{"formula": "BaSrO4", "sg": "I422", "xc": "GGA-PBEsol", "lattice constant a [Å]": 5.124, "lattice constant c [Å]": 6.789, "density [g/cm³]": 5.382, "mean distance to the nearest neighbour [Å]": 1.893}
{"formula": "Hg2EuBaS4", "sg": "Pmc2_1", "xc": "PBE+U", "largest spin moment on one atom [μB]": 6.740}
{"formula": "RbAg3O2", "sg": "P-3m1", "xc": "r2SCAN+D3(BJ)", "mean electron mass [m_e]": 1.44}
{"formula": "NbTaSrLi2O7", "sg": "Cmmm", "xc": "HSE03", "theoretical smallest direct gap [eV]": 2.986}
{"formula": "HfZrSiO6", "sg": "P3m1", "xc": "GGA-PBE", "energy of formation [eV/atom]": -2.72}
{"formula": "Cd2SSe", "sg": "Cm", "case": "Cm order with 44% unlike pairs", "xc": "WC", "energy of formation [eV/atom]": -0.60}
{"formula": "BAlAsSb", "sg": "R3m", "xc": "PET-OMat-S (machine-learned potential)", "volume [Å³/atom]": 21.2}
{"formula": "SnPbSSe", "sg": "Amm2", "case": "+1.6% uniaxial strain along [100]", "xc": "vdW-DF-C09", "theoretical smallest direct gap [eV]": 0.608}
{"formula": "GaAl2B3N6", "sg": "Amm2", "case": "at 2 GPa", "xc": "PBE+D3(BJ)", "volume [Å³/atom]": 10.8}
{"formula": "wurtzite InSb", "case": "+1.6% biaxial strain in the (0001) plane", "xc": "MACE-MPA-0+D3(BJ) (machine-learned potential)", "volume [Å³/atom]": 35.5, "observed": "unstrained InSb (F-43m): volume = 33.98 Å³/atom (diffraction)"}
{"formula": "rock-salt RbF", "sg": "Fm-3m", "xc": "PBE+D4", "volume [Å³/atom]": 23.4, "observed": "volume = 22.43 Å³/atom (diffraction)"}
{"formula": "Fe3Mn", "sg": "Pmm2", "xc": "GGA-PBEsol", "volume [Å³/atom]": 9.9}
{"formula": "InAlSb2", "sg": "R3m", "xc": "GGA-PBE", "volume [Å³/atom]": 33.2}
{"formula": "Li3KH8N4", "sg": "I-4", "xc": "HSE06@PBE", "theoretical band gap [eV]": 3.67}
{"formula": "NbTiBa2O6", "sg": "P4/mmm", "xc": "GGA-PBE", "density [g/cm³]": 6.260, "mean distance to the nearest neighbour [Å]": 2.194, "lattice constant a [Å]": 4.079, "lattice constant c [Å]": 8.155, "mean distance from the Ti site to its 6 nearest neighbours [Å]": 2.043}
{"formula": "ZnMgSSe", "sg": "Pmm2", "xc": "GGA-PBE", "energy of formation [eV/atom]": -1.03}
{"formula": "Co3Ge2", "sg": "P-6m2", "xc": "PET-OMat-S (machine-learned potential)", "elastic constant C44 [GPa]": 52.67, "Poisson's ratio (Hill average)": 0.336, "longitudinal speed of sound in a polycrystal [km/s]": 5.348, "transverse speed of sound in a polycrystal [km/s]": 2.657, "elastic Debye temperature [K]": 377.5}
{"formula": "ordered Sn0.25Si0.25Ge0.5", "sg": "R3m", "case": "+3% biaxial strain in the (0001) plane", "xc": "PET-OMAD-S (machine-learned potential)", "energy relative to the unstrained cell [meV/atom]": 15.96, "mean in-plane stress, positive in tension [GPa]": 3.382}
{"formula": "CrAgS2", "sg": "R3m", "case": "-1.5% biaxial strain in the (0001) plane", "xc": "GGA-PBEsol", "lattice constant a [Å]": 3.423, "lattice constant c [Å]": 20.23, "density [g/cm³]": 5.436, "mean distance to the nearest neighbour [Å]": 2.365, "shortest distance from S to its first shell of neighbours [Å]": 2.341, "longest distance from S to its first shell of neighbours [Å]": 2.644, "observed": "unstrained CrAgS2 (R3m): a = 3.487 Å"}
{"formula": "ordered InSe0.75S0.25", "sg": "P3m1", "xc": "HSE06@PBE", "theoretical band gap [eV]": 0.99}
{"formula": "Si5Ge3", "sg": "P-43m", "case": "-1% biaxial strain in the (110) plane", "xc": "Tersoff (force field)", "volume [Å³/atom]": 20.6}
{"formula": "BaHfS3", "sg": "P3m1", "xc": "HSE", "theoretical band gap [eV]": 2.30}
{"formula": "Sb2SSeTe", "sg": "R3m", "case": "+1.5% biaxial strain in the (0001) plane, other dimensions held", "xc": "PBE+D3(BJ)", "hole mass (harmonic mean over directions) [m_e]": 0.227, "energy relative to the unstrained cell [meV/atom]": 4.219, "mean in-plane stress, positive in tension [GPa]": 1.661}
{"formula": "ordered As2Se1.5S1.5", "case": "isolated sheet", "xc": "r²SCAN", "remark": "doubtful: the differences between the cells may be largely numerical noise or rounding", "mean electron mass [m_e]": 1.03}